DFT results

| Crystal | Symmetry | Case | Functional | Remark | Result | observed |
|---|---|---|---|---|---|---|
| In₃AlPAs₃ | R3m | - | LDA | - | unit cell dimension a 4.162 angstrom; cell parameter along the c axis 40.79 angstrom; ρ 5.105 g/cm3; mean nearest-neighbor separation 2.515 angstrom; minimum first-shell distance around P 2.522 angstrom; distance from phosphorus to the furthest atom in its first coordination sphere 2.539 angstrom | - |
| chromium niobate | Cmmm | ferromagnetic (001) planes stacked antiferromagnetically | HSE06 | - | computed band-gap energy 2.34 eV | CrNbO4 (alloy, P42/mnm): band gap = 2.39 eV (UV-vis diffuse reflectance) |
| ZrMoC₂ | R-3m | at 9 GPa | LDA | - | density of states within about 0.2 eV of the Fermi energy 0.300 states/eV per atom; Fermi-surface average of vF 5.358 10⁵ m/s | - |
| NaKMnF₄ | I4mm | - | r2SCAN | - | net spin moment 0.71 μB per atom | - |
| GeSi₇ | Pmm2 | at 3 GPa | LDA | - | computed band-gap energy 0.41 eV | - |
| Ga₄TeSe₂S | P3m1 | biaxially strained by +3% in the (0001) plane, cell otherwise fixed | PBE+D3(BJ) | - | E(ε) − E(0) 14.11 meV per atom; direction-averaged in-plane stress σip (positive for tension) 2.939 GPa | - |
| ZnB4Sn | Pmmm | - | PET-MAD-S 1.6 (machine-learned potential) | doubtful: it relaxed to a cell whose proportions differ from the given one's by over 8% | formation energy per atom 0.51 eV/atom | - |
| ScPb3B3 | R3m | on the lattice of ScGa3B3 | PBE | - | computed band-gap energy 0.00 eV | - |
| CuPt-ordered In₂PAs | - | - | PBEsol | without LO-TO splitting | top zone-centre optical mode 301 cm⁻¹ | - |
| In₂AlGaP₂As₂ | Fmm2 | - | AM05 | - | computed band-gap energy 0.76 eV | - |
| In₂GeSiO₇ | Cm | biaxially strained by -3% in the (001) plane, cell otherwise fixed | PBE+D3 | - | computed lowest direct band-gap energy E_dir 3.007 eV | - |
| In₂GaSb₂As | Imm2 | - | LDA | - | mean atomic volume 30.0 Å³/atom | - |
| LiTaS3 | R3c | - | r2SCAN | - | mean atomic volume 19.2 Å³/atom | - |
| beryllium selenate | I-4 | cell parameters taken from BeSO₄ | MACE-MPA-0 (machine-learned potential) | without LO-TO splitting | top zone-centre optical mode 853 cm⁻¹ | - |
| In₂GaAlS₆ | P-6m2 | - | PBEsol | - | B0 83 GPa | - |
| Ba2BiNbO6 | Pmm2 | - | rVV10 | doubtful | electron effective mass m* 3.23 m0 | - |
| BP | - | sheet | PBE+D3(BJ) | - | electron affinity 4.21 eV | - |
| Heusler ZnCo₂Ge | - | - | SCAN | - | net spin moment 0.26 μB per atom | - |
| Mg₃HgO₄ | Cmmm | -2.25% isotropic strain within the (100) plane | SCAN | - | mean atomic volume 10.4 Å³/atom | - |
| WZrS₄ | - | 2D sheet, uniaxial ΔL/L0 = -0.5% along the in-plane direction orthogonal to a shortest lattice vector | PBE | - | unit cell dimension a 3.341 angstrom; unit-cell edge length b 5.894 angstrom; mean nearest-neighbor separation 2.458 angstrom; thickness between the outermost atoms 3.218 angstrom; minimum first-shell distance around S 2.443 angstrom; distance from sulfur to the furthest atom in its first coordination sphere 2.621 angstrom | - |
| SiGe | Pmm2 | - | PBE | - | unit cell dimension a 3.964 angstrom; unit-cell edge length b 7.921 angstrom; cell parameter along the c axis 5.585 angstrom; ρ 3.815 g/cm3; mean nearest-neighbor separation 2.399 angstrom; minimum first-shell distance around Ge 2.411 angstrom | - |
| Cd2SSe | P-4m2 | -1.5% biaxial strain in the (001) plane | vdW-DF-cx | - | mean atomic volume 27.0 Å³/atom | - |
| PbSnSSe | Amm2 | at 2 GPa | PBEsol | - | computed lowest direct band-gap energy E_dir 0.454 eV | - |
| VSnS₃Se | P3m1 | - | PBEsol | - | density of states within about 0.2 eV of the Fermi energy 0.256 states/eV per atom; spin polarisation near the Fermi level 83.20 %; maximum atom-resolved spin moment 1.082 Bohr magnetons | - |
| Cd₄Mg₂SeS₅ | P3m1 | - | PBEsol | - | B0 58 GPa | - |
| antiperovskite Cr3GaN | Pm-3m | -3.6% biaxial strain in the (001) plane, other dimensions held | r2SCAN | - | frequency of the lowest Γ-point optical mode (negative values denote imaginary frequencies) -26.90 cm⁻¹ | - |
| Pd₅NiGe₃ | Amm2 | - | PET-OMat-S (machine-learned potential) | - | mean atomic volume 14.9 Å³/atom | - |
| lithium aluminate | P3m1 | - | HSE06@PBE | - | computed lowest direct band-gap energy E_dir 3.705 eV | - |
| cubic perovskite strontium titanate | - | +2% isotropic strain within the (111) plane | PBE+D2 | - | frequency of the lowest Γ-point optical mode (negative values denote imaginary frequencies) -174.4 cm⁻¹; direction-averaged optical dielectric constant 6.344; long-wavelength index of refraction (isotropic average) 2.519 | unstrained SrTiO3 (cubic perovskite, Pm-3m): electronic permittivity = 5.1 (single crystal, ellipsometry), refractive index = 2.38 (at 633 nm, 298 K) |
| FeCoNi | P2/m | +1.6% [001] uniaxial strain | PBE | - | mean atomic volume 11.3 Å³/atom | - |
| Sr₂Hf₂SiCl₅ | Immm | - | r2SCAN | doubtful | density of states within about 0.2 eV of the Fermi energy 0.241 states/eV per atom | - |
| Cu₃Sn | P6₃/mmc | - | LDA | doubtful | density of states within about 0.2 eV of the Fermi energy 0.279 states/eV per atom | - |